Simulation summary

| formula | symmetry | system | functional | remark | result | experiment |
|---|---|---|---|---|---|---|
| AlZnV2 | P4/mmm, #123 | - | PBEsol | - | electronic density of states near the Fermi level (within about 0.2 eV) 0.725 states/eV per atom | - |
| PdNiCoRuSi8 | R3m, #160 | - | PBE | - | formation energy -0.3 eV atom⁻¹ | - |
| β-Si3N4 | P63/m | (0001) surface, 5.9 Å film | LDA | - | ionization potential 6.4 eV | - |
| AlGa3N2P2 | Cm, #8 | neutral aluminum vacancy (V_Al), cell size N_atoms = 32 | r2SCAN | - | net magnetic moment of the simulation cell (spin only) 1 μ_B; largest atomic spin magnetic moment 0.310 μ_B | - |
| AlInN2 | P3m1, #156 | substitutional silicon impurity at the nitrogen site (Si_N) (next to 3 Al and 1 In), 1-in-18 replacement | vdW-DF-C09 | doubtful: it includes the strain energy of another functional's geometry | substitutional energy 5.1 eV | - |
| Ti3CN2 | P-3m1, #164 | substitutional selenium impurity at the nitrogen site (Se_N), 1-in-8 replacement | PBE | - | a-axis length 3.088 angstrom; cell parameter along the c axis 7.576 angstrom; mean distance between the dopant and its 6 nearest neighbours 2.405 angstrom; atomic volume change ΔΩ/Ω0 6.545 % | - |
| Mg4ZnO5 | Immm | (010) surface, 4.2 Å film | rigid-ion Morse (force field) | - | specific surface energy 1.1 J/m² | - |
| SnSb2Te4 | - | two-dimensional structure | PBE | - | ionization potential 5.0 eV | - |
| TiZrSi2O8 | P-4m2, #115 | - | rigid-ion Morse (force field) | - | average volume per atom 22 Å3/atom | - |
| MoWSi4 | Cmmm, #65 | - | LDA | - | electronic density of states near the Fermi level (within about 0.4 eV) 0.119 states/eV per atom | - |
| Ge2TeSe | R3m, #160 | - | PBEsol | - | arithmetic mean of the Voigt and Reuss shear moduli 32.40 GPa; isotropic Young's modulus in the Voigt–Reuss–Hill (VRH) scheme 79.04 GPa; stiffness matrix element C11 111.2 GPa; stiffness matrix element C12 23.45 GPa; stiffness matrix element C13 28.52 GPa | - |
| SiGe (0001) surface | P-6m2, #187 | 6.5 Å slab, dangling bonds saturated with H | HSE06@PBE | - | ionization potential 4.9 eV | - |
| HfTaN2 | Amm2 | neutral Hf vacancy (site 1 of 2), 36-atom cell | PBEsol | - | mean outward displacement of first-shell atoms from the defect site 0.066 angstrom; displacement d_max of the most displaced host atom 0.083 angstrom | - |
| beta-Sn-type InSb | - | substitutional tin impurity at the antimony site (Sn_Sb), -0.8% equibiaxial strain parallel to (001), Sn doping level 6.25% | PBEsol | - | a-axis length 5.763 angstrom; cell parameter along the c axis 3.199 angstrom; mean distance between the dopant and its 6 nearest neighbours 3.049 angstrom; atomic volume change ΔΩ/Ω0 0.669 % | - |
| AlScN2 | R3m, #160 | neutral scandium vacancy (V_Sc), 28 atoms per supercell, pure elements as reference | r2SCAN | - | ΔEf 9.3 eV | - |
| MoWSe4 | P-6m2 | - | HSE06@PBE | doubtful: the step to a band edge, which was taken from another method's bands, may not hold here | calculated maximum gap around the Fermi energy 1.244 eV; calculated energy of the lowest unoccupied state relative to the highest occupied state 1.244 eV | Mo0.5W0.5Se2 (monolayer, P63/mmc): optical gap = 1.65 eV (monolayer, 12 K, photoluminescence) |